Calculated properties

Within LDA, w-BN (P6<sub>3</sub>mc, No. 186) is found to have a computed band gap of 4.95 eV. Measurements on BN (hexagonal, P63/mmc) find a band gap of 6.4 eV (approximate). Within HSE06@PBE, tetragonal Al<sub>3</sub>SbAs<sub>2</sub> (I-4m2, No. 119) is found to have a computed band gap of 1.81 eV. Within HSE06@PBE, layered LiRhO2 (R-3m) (-3% biaxial strain in the (0001) plane) (remark: doubtful: the step to a band edge, which was taken from another method's bands, may not hold here) is found to have a computed band gap of 3.22 eV. hcp La (4 GPa) was studied in r2SCAN, where its computed band gap equals 0.00 eV. As measured, La (Fm-3m) at ambient pressure has a band gap of 0 eV (a metal, no gap). cristobalite-like BPO<sub>4</sub> (4.5 GPa) was studied in mBJ, where its computed band gap equals 10.29 eV. Within GW (G₀W₀@PBEsol), InBN2 (P-4m2) (-0.5% biaxial strain in the (001) plane) is found to have a computed band gap of 1.65 eV. tetragonal tantalum zirconium carbide TaZrC<sub>2</sub> (P4/mmm, No. 123) was studied in WC, where its computed band gap equals 0.00 eV. Within PBE+D3, fluorite-type SrCl<sub>2</sub> (Fm-3m, No. 225) ([111] axis strained uniaxially by -4.5%) is found to have a computed band gap of 5.35 eV. In experiments on unstrained SrCl2 (Fm-3m), the band gap is 7.5 eV. monoclinic gallium selenide Ga<sub>2</sub>Se<sub>3</sub> (C2/m, No. 12) was studied in LAK, where its computed band gap equals 0.18 eV. When Ga2Se3 (phase not stated) is measured, the band gap is 2.0 eV. Within HSE06@PBE, trigonal GaAl<sub>2</sub>AsP<sub>2</sub> (P3m1, No. 156) is found to have a computed band gap of 2.07 eV. KNa2CuO2 (I4mm) (at 4 GPa) was studied in HSE06, where its computed band gap equals 3.36 eV. Within r²SCAN+D3(BJ)-ATM, rhombohedral Hf<sub>2</sub>CP (R3m, No. 160) is found to have a computed band gap of 0.00 eV.